Simulation summary

Crystal; Space group; System; Method; Remark; Result; observed
HfZr2GeO8; Amm2, #38; -; DFT (r2SCAN); -; "density 7.057 g/cm³; mean distance to the nearest neighbour 1.955 Å; lattice constant a 3.587 Å; lattice constant b 6.878 Å; lattice constant c 10.71 Å; mean distance from the Ge site to its 4 nearest neighbours 1.889 Å"; -
ordered Hf0.5Zr0.5PI; -; two-dimensional (2D) nanosheet; DFT-LDA; -; ionization potential 4.8 eV; -
LiNbS3; R-3, #148; uniaxial [1-100] strain of +1.5%, laterally clamped; HSE06@PBE; -; theoretical smallest direct gap 2.164 eV; -
Sn4PbGe3; P3m1, #156; -; DFT-LDA; -; volume 30 Å³/atom; -
Co2HfSi2; I4/mmm, #139; -; DFT (PBE); -; "density 8.773 g/cm³; mean distance to the nearest neighbour 2.366 Å; lattice constant a 3.728 Å; lattice constant c 9.605 Å; mean distance from the Hf site to its 16 nearest neighbours 2.960 Å"; -
Sb2GaAs3; P3m1; -; SevenNet-0 (machine-learned potential); -; formation energy 0.0 eV/atom; -
KAlRu2O6; Imm2; +0.5% biaxial strain in the (001) plane; DFT-LDA; -; "energy relative to the unstrained cell 0.523 meV/atom; mean in-plane stress, positive in tension 1.514 GPa"; -
Heusler TiNi2In; -; (001) in-plane biaxial strain of +1.5%; optB86b-vdW; -; "density of states within about 0.2 eV of the Fermi level 0.893 states/eV per atom; mean Fermi velocity 2.717 10⁵ m/s"; -
rock-salt ScN; Fm-3m; -; hybrid DFT (HSE06); -; theoretical smallest direct gap 2.035 eV; smallest direct gap = 2.1 eV (rock-salt)
lithium auride; Pm-3m, #221; at the lattice parameters of LiHg; DFT (PBE); -; "mean distance to the nearest neighbour 2.890 Å; mean distance from the Au site to its 8 nearest neighbours 2.890 Å"; -
Pb2ZrNbO6; P4mm, #99; -; vdW-DF-C09; -; volume 14 Å³/atom; -
IrTe2; P-3m1; +0.75% uniaxial strain along [11-20]; PBE+D3(BJ); -; volume 24 Å³/atom; unstrained IrTe2 (C2): volume = 23.77 Å³/atom (100 K, diffraction)
RbNbF3; Pm-3m, #221; -; DFT (PBE); -; volume 17 Å³/atom; -
CoNi2Al3; C2/m, #12; -; LAK; -; density of states within about 0.4 eV of the Fermi level 0.598 states/eV per atom; -
FeCo2Pt; Pmm2, #25; -; AM05; -; magnetic moment 1.6 μB/atom; -
Ba2SrHf3O9; Amm2, #38; at the lattice parameters of Ba2SrTi3O9; DFT (PBE); -; electron effective mass 0.45 m_e; -
Ni5Te8; C2/m, #12; -; PET-OMat-S (machine-learned potential); without LO-TO splitting; highest zone-center phonon 201 cm-1; -
RuRhAl2; P4/mmm, #123; ε_[110] = -1%, uniaxial; DFT (PBE); -; "lattice constant a 2.990 Å; lattice constant c 6.019 Å; density 7.961 g/cm³; mean distance to the nearest neighbour 2.574 Å; shortest distance from Rh to its first shell of neighbours 2.606 Å; longest distance from Rh to its first shell of neighbours 2.627 Å"; -
K4OI2; I4/mmm, #139; (100) in-plane biaxial strain of -1%; DFT (PBE); -; "lattice constant c 17.56 Å; density 2.821 g/cm³; mean distance to the nearest neighbour 2.902 Å; shortest distance from I to its first shell of neighbours 3.605 Å; longest distance from I to its first shell of neighbours 3.780 Å; strain normal to the (100) plane 0.491 %"; -
TiWSn4; Fdd2, #43; -; PET-MAD-S 1.6 (machine-learned potential); -; lowest optical phonon at the zone centre (negative if imaginary) 53.70 cm⁻¹; -
Ba4Ti3O10; Cmce, #64; ε_[010] = -0.75%, uniaxial; SevenNet-l3i5 (machine-learned potential); -; volume 14 Å³/atom; -
Er10NiAl3; P6_3/mmc, #194; -; DFT (PBE); -; "lattice constant a 9.384 Å; lattice constant c 9.517 Å"; -
LaLuAl2O6; P4/mmm, #123; under 4.5 GPa pressure; DFT (PBEsol); -; volume 10 Å³/atom; -
RuSb4; P-1, #2; -; PET-OMAD-S (machine-learned potential); -; bulk modulus 85 GPa; -
AgCuAuSn; F-43m; -; PET-OMat-S (machine-learned potential); -; volume 18 Å³/atom; -
MnCrGa2; Fm-3m, #225; -; DFT (PBE); -; magnetic moment 1.1 μB/atom; -
KCaSnNbO6; F-43m; -; DFT (PBEsol); -; volume 13 Å³/atom; -
β-Zn2V2O7; C2/m; at 3 GPa; DFT-LDA; -; theoretical band gap 1.9 eV; -
18H-silicon carbide; -; (11-20) in-plane biaxial strain of -1%; DFT (PBEsol); -; volume 10 Å³/atom; unstrained SiC (R3m): volume = 10.33 Å³/atom (diffraction)
zinc germanium nitride; P3m1, #156; ε_[11-20] = +2.4%, uniaxial; PET-OMAD-S (machine-learned potential); -; lowest optical phonon at the zone centre (negative if imaginary) 98.01 cm⁻¹; -
MgSnO2; Imma; Imma order; PET-MAD-S 1.6 (machine-learned potential); -; volume 18 Å³/atom; -
Ni3Sn4; C2/m, #12; (001) in-plane biaxial strain of +1.5%; DFT (PBEsol); -; density of states within about 0.2 eV of the Fermi level 0.468 states/eV per atom; -